{"compound": "Sr2HfTiO6", "space_group": "I4/m, No. 87", "method": "LDA", "formation energy per atom [eV/atom]": -3.70}
{"compound": "V8RuSn4Si2", "space_group": "I-42m, No. 121", "method": "PBE", "formation energy per atom [eV/atom]": -0.15}
{"compound": "AgNaCl2", "space_group": "R-3m, No. 166", "method": "PBE", "remark": "doubtful: it includes the strain energy of another functional's geometry", "formation energy per atom [eV/atom]": -1.14}
{"compound": "Ca2CdSnCl8", "space_group": "P4mm, No. 99", "method": "optB88-vdW", "formation energy per atom [eV/atom]": -1.81}
{"compound": "ZrNb3C2N2", "space_group": "Pm", "method": "r²SCAN", "formation energy per atom [eV/atom]": -0.85}
{"compound": "RuNi2Sn", "space_group": "Fm-3m, No. 225", "method": "MACE-MPA-0 (machine-learned potential)", "formation energy per atom [eV/atom]": 0.09}
{"compound": "Ta3Cu", "space_group": "Pm-3m, No. 221", "method": "PBEsol", "formation energy per atom [eV/atom]": 0.16}
{"compound": "HfPt5", "space_group": "F-43m, No. 216", "method": "LAK", "remark": "doubtful: it includes the strain energy of another functional's geometry", "formation energy per atom [eV/atom]": -0.57}
{"compound": "Zr2Ge2PCl", "space_group": "P4mm", "method": "PET-MAD-S 1.6 (machine-learned potential)", "formation energy per atom [eV/atom]": -0.99}
{"compound": "InGaP2", "space_group": "P3m1", "method": "MS2", "remark": "doubtful: it includes the strain energy of another functional's geometry", "formation energy per atom [eV/atom]": -0.27}
{"compound": "SrLaPd4As4", "space_group": "C2/m, No. 12", "method": "SevenNet-l3i5 (machine-learned potential)", "formation energy per atom [eV/atom]": -0.85}
{"compound": "TiSiC2", "space_group": "R3m, No. 160", "method": "PBE", "formation energy per atom [eV/atom]": -0.10}
{"compound": "magnesium niobate", "space_group": "P21212, No. 18", "observed": "MgNb2O6 (Pbcn): formation enthalpy -2576 kJ/mol (powder, DSC heat of reaction of MgO with Nb2O5)", "method": "SevenNet-0+D3(BJ) (machine-learned potential)", "formation energy per atom [eV/atom]": -2.66}
{"compound": "Cd4SSeTe2", "space_group": "P3m1, No. 156", "system": "P3m1 ordered phase, 30% dissimilar pairs", "method": "PBE", "formation energy per atom [eV/atom]": -0.51}
{"compound": "ordered In0.375Al0.625N", "space_group": "P3m1, No. 156", "method": "PET-OMAD-S+D3(BJ) (machine-learned potential)", "formation energy per atom [eV/atom]": -0.90}
{"compound": "CoNiSi4", "space_group": "Imma, No. 74", "method": "PBEsol", "remark": "doubtful: it includes the strain energy of another functional's geometry", "formation energy per atom [eV/atom]": -0.55}
{"compound": "Ti3AlN4", "space_group": "C2/m, No. 12", "method": "MACE-MPA-0 (machine-learned potential)", "formation energy per atom [eV/atom]": -1.57}
{"compound": "Ge3S2Se", "space_group": "I4/mmm, No. 139", "method": "TPSS", "formation energy per atom [eV/atom]": -0.24}
{"compound": "SnZnSe2", "space_group": "P-6m2, No. 187", "method": "rev-vdW-DF2", "formation energy per atom [eV/atom]": -0.37}
{"compound": "Ga4Al3As6Sb", "space_group": "I-4m2", "method": "MACE-MPA-0 (machine-learned potential)", "formation energy per atom [eV/atom]": -0.35}
{"compound": "ordered Ta0.5Nb0.5Sb", "space_group": "Imm2, No. 44", "method": "PBEsol", "formation energy per atom [eV/atom]": -0.05}
{"compound": "BaLaLi10", "space_group": "Pmmm, No. 47", "method": "PET-MAD-S 1.6 (machine-learned potential)", "remark": "doubtful: it relaxed to a cell whose proportions differ from the given one's by over 8%", "formation energy per atom [eV/atom]": 0.08}
{"compound": "La2Sc2InN5", "space_group": "C2/m, No. 12", "method": "PET-OMat-S (machine-learned potential)", "formation energy per atom [eV/atom]": -1.18}
{"compound": "ordered InTe0.5S0.5", "space_group": "R-3m, No. 166", "method": "PBE", "formation energy per atom [eV/atom]": -0.32}